Simulation summary

| Formula | Space group | Case | Method | Result | measured |
|---|---|---|---|---|---|
| Li13Sb3Te2 | C2/m | - | DFT-PBEsol | computed direct band gap 1.39 eV | - |
| Co7Ge | Cmmm | - | DFT-r2SCAN | V/N 11.3 Å3/atom | - |
| O4RbRe | I4_1/a, No. 88 | - | r2SCAN+rVV10 | net magnetic moment μ 0.00 μB per atom | - |
| CoMn2F6 | Pnnm | - | r2SCAN+U | ΔHf -2.75 eV atom⁻¹ | - |
| I2PS2Sc3 | Immm, No. 71 | - | r2SCAN+rVV10 | V/N 26.3 Å3/atom | - |
| H4MgV | R-3m, No. 166 | non-spin-polarized | DFT-PBE | ΔHf -0.14 eV atom⁻¹ | - |
| CrMnS2 | Pmc2_1, No. 26 | - | r2SCAN+rVV10 | theoretical density 3.52 g cm⁻³; energy relative to the most stable decomposition products 164 meV/atom; cohesive energy 4.19 eV atom⁻¹; total DOS at the Fermi energy 0.43 per eV per atom | - |
| LiO6V3 | Pnnm, No. 58 | double counting: fixed, kelvin: 600 | PBEsol+DMFT at 600 K with a fixed double counting | magnetic-ion contribution to the states at the poorer edge of the DMFT gap (0 if there is no gap or a wide band sets it) 0.0 % | - |
| CrF6MnNa | R-3, No. 148 | - | DFT-PBE | theoretical density 3.31 g cm⁻³; energy relative to the most stable decomposition products 24 meV/atom; cohesive energy 4.38 eV atom⁻¹ | CrF6MnNa (P321): density 3.52 g/cm³ (single crystal) |
| GaSe | P-6m2, No. 187 | - | a Pourbaix diagram (r2SCAN+rVV10, with tabulated energies of ions and oxides) | maximum percentage of non-O, non-H atoms lost to dissolution or gas evolution at pH 1 from −0.7 to 0.7 V 100 %; V(O-containing solid products)/V(parent) at maximum ΔG_pbx over −0.7 to 0.7 V, pH 1 0.0; worst-case Pourbaix instability (pH = 1, E = −0.7 to 0.7 V) 1.36 eV atom⁻¹ | - |
| B4CrNb | Cmmm, No. 65 | - | DFT-r2SCAN | V/N 8.6 Å3/atom | - |
| LiN3Sn2 | Cmc2_1, No. 36 | - | DFT-r2SCAN | V/N 14.1 Å3/atom | - |